{"compound": "beta-Ti3Au", "space_group": "Pm-3n, no. 223", "method": "OFR2", "volume [Å³/atom]": 16.1, "lab value": "volume = 16.54 Å³/atom (diffraction)"}
{"compound": "hexagonal MnPtGa", "method": "r2SCAN+D3", "volume [Å³/atom]": 14.8, "lab value": "volume = 15.08 Å³/atom (diffraction)"}
{"compound": "antiperovskite Fe4N", "method": "r2SCAN+D4", "volume [Å³/atom]": 10.8, "lab value": "Fe4N (P-43m): volume = 10.89 Å³/atom (diffraction)"}
{"compound": "TlAsS2", "space_group": "P21/c", "method": "r2SCAN+D4", "volume [Å³/atom]": 26.6, "lab value": "volume = 25.61 Å³/atom (diffraction)"}
{"compound": "chalcopyrite AgGaSe2", "space_group": "I-42d", "method": "r2SCAN meta-GGA", "volume [Å³/atom]": 24.9, "lab value": "volume = 24.26 Å³/atom (diffraction)"}
{"compound": "pyrite-type OsSe2", "method": "optB88-vdW", "volume [Å³/atom]": 18.3, "lab value": "volume = 17.52 Å³/atom (diffraction)"}
{"compound": "olivine-type LiMgPO4", "method": "r2SCAN meta-GGA", "volume [Å³/atom]": 10.0, "lab value": "volume = 10.05 Å³/atom (diffraction)"}
{"compound": "ottemannite Sn2S3", "method": "MACE-MPA-0 (a learned potential that was trained on PBE), at its own relaxed structure and not DFT's", "volume [Å³/atom]": 25.3, "lab value": "volume = 23.34 Å³/atom (diffraction)"}
{"compound": "Ca10Ge16B6O51", "space_group": "Pba2, no. 32", "method": "r2SCAN+rVV10", "volume [Å³/atom]": 11.2}
{"compound": "stannite Cu2ZnGeSe4", "space_group": "I-42m", "method": "vdW-DF2", "volume [Å³/atom]": 25.0, "lab value": "volume = 21.73 Å³/atom (diffraction)"}
{"compound": "mullite-type Bi2Ga4O9", "method": "AM05", "volume [Å³/atom]": 13.2, "lab value": "volume = 13.00 Å³/atom (diffraction)"}
{"compound": "Ni3S4", "space_group": "Fd-3m, no. 227", "method": "PBE+U", "volume [Å³/atom]": 16.8, "lab value": "volume = 16.05 Å³/atom (diffraction)"}